Calculated properties

Compound  Symmetry  Case  measured  Method  Remark  Result
antifluorite rubidium(I) oxide  -  -  formation enthalpy = -78.9 kcal/mol (marked doubtful in source)  r²SCAN+D4  -  formation energy per atom -1.08 eV/atom
potassium triniobate  No. 63  -  -  optB88-vdW  -  formation energy per atom -2.87 eV/atom
Bi2CdS4  No. 12  -  a = 13.12, b = 3.986, c = 14.623 Å (single crystal, 296.2 K, single-crystal X-ray diffraction, on the paper's own axes)  HSE06+D3  -  cell length a 12.874 Å; unit-cell parameter b 3.929 Å; c 14.407 Å; angle between the a and c axes 116.39 deg
half-Heusler DyNiSb  -  on the r2SCAN structure  band gap = 0.13 eV (quoted experiment)  HISS  4f levels left out  theoretical bandgap energy 0.44 eV
strontium gallium sulfide  No. 70  -  -  MS2  -  atomic volume 23.6 Å3/atom
CaZn2  Imma  -  a = 4.591, b = 7.337, c = 7.667 Å (on the paper's own axes)  DFT (LDA)  -  cell length a 4.440 Å; unit-cell parameter b 7.133 Å; c 7.217 Å
dicalcium cuprate  No. 71  -  Debye temperature = 521 K (single crystal, calorimetric, heat capacity)  rev-vdW-DF2  -  longitudinal wave velocity v_l 6.98 km s⁻¹; shear sound velocity 3.96 km s⁻¹; Debye temperature (Θ_D) 554 K
Cu2MgSiS4  Pmn21  -  -  HSE06+D3  -  formation energy per atom -0.86 eV/atom
Au2HfAl  Fm-3m  -  -  r²SCAN-L  -  atomic volume 18.0 Å3/atom
rutile germanium(IV) oxide  No. 136  -  a = 4.39, c = 2.86 Å (rutile)  optB86b-vdW  -  cell length a 4.444 Å; c 2.896 Å
fluorite-type strontium dichloride  No. 225  -  static permittivity = 9.19 (298 K)  PBE0  -  static ε_r 7.7
LiLuF4  I41/a  -  bulk modulus = 85 GPa (scheelite, 298 K, Birch-Murnaghan fit, synchrotron powder XRD)  vdW-DF-cx  -  bulk modulus B_0 86 GPa
cubic ferrous disulfide  -  -  -  r²SCAN-L  -  spin moment at the Fe site 0.00 Bohr magnetons
CdCl2  R-3m  -  a = 3.854, c = 17.46 Å (hexagonal)  vdW-DF-cx  -  cell length a 3.822 Å; c 17.851 Å
Ba2ZnSi2O7  C2/c  -  -  DFT (r2SCAN)  -  formation energy per atom -3.00 eV/atom
Ba4Ge3S9Cl2  No. 173  -  volume = 27.96 Å³/atom (293 K, diffraction)  hybrid DFT (HSE06)  -  atomic volume 28.9 Å3/atom
double perovskite barium magnesium tungstate  No. 225  on the r2SCAN structure  -  PBE0  -  theoretical lowest direct bandgap 5.16 eV
rock-salt magnesium monosulfide  -  on the r2SCAN+D4 structure  refractive index = 2.271 (B1, at 589 nm)  DFT (r2SCAN)  of the electrons alone, at long wavelengths  real part of the refractive index 2.21; birefringence Δn 0.000
Ca3Fe2Si3O12 garnet  -  -  formation enthalpy = -5761.6 kJ/mol (andradite, 298 K)  r²SCAN0  -  formation energy per atom -3.04 eV/atom
demicheleite-(Br) (bismuth thiobromide)  -  -  volume = 26.00 Å³/atom (diffraction)  hybrid DFT (HSE06)  -  atomic volume 29.5 Å3/atom
red bronze KMo3O9  -  on the r2SCAN structure  -  G0W0 and the Wannier-Mott model, for the lowest exciton, which may be dark or indirect  with the binding by the Wannier–Mott model  theoretical optical bandgap 1.15 eV
Cs2TeI6  Fm-3m  -  -  PBE+D3  -  formation energy per atom -0.84 eV/atom
CeRu4P12  Im-3  -  -  DFT (r2SCAN)  -  formation energy per atom -0.77 eV/atom
Heusler Ru2TiSn  No. 225  -  -  DFT (PBEsol)  -  cell length a 6.221 Å